{"formula": "Pb7S3Se4", "sg": "R3m", "xc": "PET-OMAD-S (machine-learned potential)", "remark": "without LO-TO splitting", "top zone-centre optical mode [cm-1]": 210}
{"formula": "HfPdNi2Ge2", "sg": "P4mm", "xc": "PET-OMat-S (machine-learned potential)", "remark": "without LO-TO splitting", "top zone-centre optical mode [cm-1]": 264}
{"formula": "SrNiAuCd", "sg": "R3m", "xc": "DFT (r2SCAN)", "remark": "without LO-TO splitting", "top zone-centre optical mode [cm-1]": 191}
{"formula": "BaSi2", "sg": "P6/mmm", "case": "-2% (11-20) biaxial strain", "observed": "BaSi2 (orthorhombic, Pnma): highest zone-centre phonon = 486 cm⁻¹ (film, Raman microscopy)", "xc": "DFT (r2SCAN)", "remark": "doubtful: the k-mesh, or the interpolation on it, may be too coarse; without LO-TO splitting", "top zone-centre optical mode [cm-1]": 434}
{"formula": "AlB2N3", "sg": "P63mc", "xc": "DFT (PBEsol)", "remark": "without LO-TO splitting", "top zone-centre optical mode [cm-1]": 1237}
{"formula": "BaIn2O4", "sg": "I41/amd", "case": "constrained to the BaAu2O4 lattice", "xc": "DFT (r2SCAN)", "remark": "without LO-TO splitting", "top zone-centre optical mode [cm-1]": 618}
{"formula": "WMoS4", "sg": "P-6m2", "case": "-1% uniaxial deformation along [11-20]", "xc": "rev-vdW-DF2", "remark": "without LO-TO splitting", "top zone-centre optical mode [cm-1]": 461}
{"formula": "CaMoN2", "sg": "P63/mmc", "xc": "PET-MAD-S 1.6 (machine-learned potential)", "remark": "without LO-TO splitting", "top zone-centre optical mode [cm-1]": 740}
{"formula": "La2Rh3Ge", "sg": "R-3m", "case": "-4.5% (0001) biaxial strain", "xc": "DFT (PBEsol)", "remark": "without LO-TO splitting", "top zone-centre optical mode [cm-1]": 286}
{"formula": "HfTiNb8", "sg": "Cmmm", "case": "+4.5% (010) biaxial strain", "xc": "PET-MAD-S 1.6 (machine-learned potential)", "remark": "without LO-TO splitting", "top zone-centre optical mode [cm-1]": 217}
{"formula": "V2MoAl", "sg": "Ama2", "xc": "PET-MAD-S 1.6 (machine-learned potential)", "remark": "without LO-TO splitting", "top zone-centre optical mode [cm-1]": 369}
{"formula": "GaAl3N3As", "sg": "Cm", "case": "pressure: 4 GPa", "xc": "SevenNet-0 (machine-learned potential)", "remark": "without LO-TO splitting", "top zone-centre optical mode [cm-1]": 611}
{"formula": "Cr2ZnB", "sg": "P63/mmc", "xc": "DFT (PBEsol)", "remark": "without LO-TO splitting", "top zone-centre optical mode [cm-1]": 766}
{"formula": "In3Ga5P2As6", "sg": "R3m", "case": "+1.6% (0001) biaxial strain", "xc": "MACE-MPA-0+D3(BJ) (machine-learned potential)", "remark": "without LO-TO splitting", "top zone-centre optical mode [cm-1]": 349}
{"formula": "AgAl3", "sg": "Cmcm", "xc": "DFT (PBEsol)", "remark": "without LO-TO splitting", "top zone-centre optical mode [cm-1]": 308}
{"formula": "N", "sg": "P63/mmc", "case": "pressure: 0.5 GPa", "observed": "N2 (Pa-3) at ambient pressure: highest zone-centre phonon = 2328 cm⁻¹ (Raman)", "xc": "MACE-MPA-0+D3(BJ) (machine-learned potential)", "remark": "without LO-TO splitting", "top zone-centre optical mode [cm-1]": 2428}